Calculations on B2PSb [R3m] with r2SCAN+SOC yield a calculated band gap of 0.35 eV.
With AM05, we obtain for Sc3Bi2Se [Immm] a calculated band gap of 0.00 eV.
With HSE06 hybrid DFT, we obtain for CuAuSn2Sb2 [P-4m2] a calculated band gap of 0.00 eV.
With HISS, we obtain for dilithium oxide [P42/mnm] a calculated band gap of 6.00 eV. Experimentally, Li2O (Fm-3m) has a band gap of 8.0 eV.
Calculations on Ca3SiO [Imma] (uniaxial [010] strain of -1.2%) with ωB97X yield a calculated band gap of 3.97 eV. Measurements on unstrained Ca3SiO (Imma) find a band gap of 0.87 eV (powder, diffuse reflectance).
With HSE06 hybrid DFT, we obtain for MgLi5 [P-62m] (lattice fixed to that of MgSn5) a calculated band gap of 0.00 eV.
Calculations on InAlBSb3 [Pmn21] with HSE06 hybrid DFT yield a calculated band gap of 0.67 eV.
Calculations on YInOSe2 [P4/nmm] with HISS+SOC yield a calculated band gap of 2.04 eV.
Calculations on TeO3 [R-3c] (+3% uniaxial strain along [0001], other dimensions held) with DFT-LDA yield a calculated band gap of 0.92 eV. Experiment gives unstrained TeO3 (R-3c) a band gap of 3.1 eV (reanalysis of a published diffuse reflectance spectrum).
With LC-ωPBE, we obtain for In2Ga3As2Sb3 [R3m] a calculated band gap of 3.98 eV.
Calculations on TiClI3 [P63mc] with rVV10 yield a calculated band gap of 1.55 eV.
With GGA-PBEsol, we obtain for YAuSe2 [R-3m] a calculated band gap of 1.25 eV.